Pd3 Se1(1 1 0) slab in Cmcm, 13.6 Å thick layer; HSE06 (remark: doubtful: it includes the strain energy of another functional's geometry); surface energy σ: 1.1 J/m2
Al1 Rh1 Ru1 Ti1 in F-43m, substitutional zinc impurity at the aluminum site (Zn_Al), site fraction 1/8; MACE-MPA-0 (machine-learned potential); substitution energy E_sub: 1.3 eV
chalcopyrite AgInSe2 in I-42d, substitutional sodium impurity at the indium site (Na_In), site fraction 1/8; PET-OMat-S (machine-learned potential); substitution energy E_sub: 0.9 eV
TaTe2, Bi substituting for Ta in a sheet, 1 in 12; r²SCAN+D3(BJ)-ATM; substitution energy E_sub: 1.5 eV
CsRbCd2P2 in P-3m1, (11-20) surface, 8.8 Å film; r2SCAN; ionization energy: 3.5 eV
As2 Mg1, (001) film, thickness ≈ 8 Å, Bi substituted for the outermost As; r2SCAN; calculated bandgap: 1.2 eV
Al1 Sn2 Y1 in P4/mmm, neutral interstitial hydrogen (H_i), 32-atom host supercell, chemical potentials taken from the elemental phases; LDA (remark: doubtful); formation energy: 0.6 eV
AuIn2 in I4/mcm; PET-MAD-S 1.6 (machine-learned potential); mean atomic volume: 22 Å³ per atom; vs measured: AuIn2 (Fm-3m): volume = 22.91 Å³/atom (diffraction)
Fe1 Ir4 Rh3(0 1 0) slab in C2/m, 5.4 Å thick layer; optB88-vdW; net spin moment: 0.3 Bohr magnetons per atom
Mg1 Y1 Zn4 in P6/mmm, substitutional tin impurity at the magnesium site (Sn_Mg), site fraction 1/6; r2SCAN; substitution energy E_sub: 0.4 eV
Ag1 Co3 Cu2 in Pm; r2SCAN; DOS near EF (about ±0.4 eV): 0.660 states/eV per atom; spin polarisation in the vicinity of the Fermi level: -58.33 %; shear modulus (VRH average): 43.98 GPa; E_Hill: 120.8 GPa; largest atomic spin magnetic moment: 1.984 μ_B; Poisson's ratio (Hill): 0.373
Br1 O4 Rb1 in Pnma, neutral oxygen vacancy (V_O) (site 1 of 3), 48-atom host supercell, chemical potentials taken from the elemental phases; MS0 (remark: doubtful: it includes the strain energy of another functional's geometry); formation energy: -0.5 eV
F7 H1 O2 V4 in P1; r2SCAN (remark: doubtful: two programs disagree under PBEsol); orientationally averaged effective hole mass (harmonic average): 7.316 m_0
Ba4 Cu1 Ir1 Zn2(11-20) slab in P-6m2, 6.6 Å thick layer; GAM; WF: 2.6 eV
Au3 Pd4 Ti1 in C2/m, substitutional copper impurity at the gold site (Cu_Au) (next to 4 Au and 8 Pd), site fraction 1/12; r2SCAN; DOS near EF (about ±0.4 eV): 0.489 states/eV per atom
Mo3 Se7 Ta1 Te1 in P1, substitutional phosphorus impurity at the selenium site (P_Se) (site 1 of 7), site fraction 1/14; r²SCAN+D3(BJ); cell length a: 3.381 angstrom; cell length b: 5.850 angstrom; unit-cell edge length c: 13.33 angstrom; doped-site bond distance d_avg, averaged over the 3 nearest neighbours: 2.379 angstrom; relative change in mean atomic volume: -0.722 %